Calculated properties

When BaB6 (Pm-3m) is measured, the volume is 11.11 Å³/atom (diffraction). According to PET-OMat-S (machine-learned potential), BaB$_6$ (Pm-3m) has a volume per atom of 11.2 A^3/atom. At the DFT (PBE) level, SnNbGe$_2$ (P-4m2) (remark: without LO-TO splitting) shows a highest Γ-point phonon frequency of 262 1/cm.